Calculated properties

r2SCAN gives GaAlN2 (space group #156) ((0001) biaxial strain, ε = -0.8%) a computed energy band gap of 3.1 eV. GLLB-SC gives TiCl4 (space group P2/c) a computed energy band gap of 4.0 eV. HSE06@PBE predicts that Li4H4SeSO10 (space group #1) has a computed energy band gap of 6.4 eV. LDA gives PbHfCSn (space group P3m1) a computed energy band gap of 0.0 eV. PBE+D3(BJ) predicts that HfPtS2Se2 (space group P-3m1) (remark: doubtful: the gap is so narrow that the bands may be crossed or inverted) has a computed energy band gap of 0.1 eV. r²SCAN+rVV10 predicts that Sn2PI (space group Pmc21) (-1.5% biaxial strain in the (100) plane) has a computed energy band gap of 0.0 eV. PBEsol predicts that TiSeO4 (space group #10) (7.5 GPa) has a computed energy band gap of 0.7 eV. GW (G0W0@LDA) predicts that ScAlN2 (space group #156) (with the lattice vectors of GaAlN2) has a computed energy band gap of 4.4 eV. PBE0 predicts that Ga3Al2N5 (space group #119) has a computed energy band gap of 4.3 eV. As measured, Al0.4Ga0.6N (alloy, wurtzite, P63mc) has a band gap of 4.22 eV (film, 295 K, optical transmission). r²SCAN+D3(BJ) predicts that Au2AgIn2 (space group P3m1) (+3% biaxial strain in the (0001) plane) has a computed energy band gap of 0.0 eV. LDA gives ZnHgSe2 (space group #123) (1.5 GPa) a computed energy band gap of 0.0 eV. HSE06@PBE gives Te2MoO9 (space group #65) a computed energy band gap of 1.6 eV. HSE06 predicts that Li3PSeS3 (space group #8) has a computed energy band gap of 3.6 eV. PBEsol gives BaCaTi2O6 (space group Amm2) a computed energy band gap of 2.1 eV. vdW-DF-C09 gives CSi3O8 (space group #12) a computed energy band gap of 2.7 eV. r2SCAN gives SnGe3Te4 (space group #166) a computed energy band gap of 0.0 eV. PBEsol gives Mn2FeTe3 (space group #155) ((0001) biaxial strain, ε = -2.25%) a computed energy band gap of 0.0 eV. LDA predicts that W4S5Se3 (space group #8) (ordered Cm structure with 35% unlike-atom pairs) has a computed energy band gap of 0.8 eV. HSE06@PBE predicts that GeSi3O8 (space group #149) (ordered P312 structure with 38% unlike-atom pairs) has a computed energy band gap of 6.3 eV. HSE06 gives stannite Cu2CdSnSe4 ((001) biaxial strain, ε = -1.6%) a computed energy band gap of 0.6 eV. As measured, unstrained Cu2CdSnSe4 (stannite, I-42m) has a band gap of 0.9 eV (298 K). PBEsol0 gives GeCr2SiTe6 (space group #146) (+2.25% shear, axes [1-100] and [11-20]) a computed energy band gap of 1.5 eV. HSE06 predicts that wurtzite AlAs (space group P63mc) (on the lattice of GaAs) has a computed energy band gap of 2.4 eV. In experiments on unstrained AlAs (cubic, F-43m), the band gap is 2.16 eV (indirect). LDA gives In4ISe2S (space group #8) (4 GPa) a computed energy band gap of 0.0 eV. r2SCAN gives tetragonal AgInS2 a computed energy band gap of 0.8 eV. Measurements on AgInS2 (I-42d) find a band gap of 1.9 eV (chalcopyrite, direct, at unspecified low temperature, electroreflectance).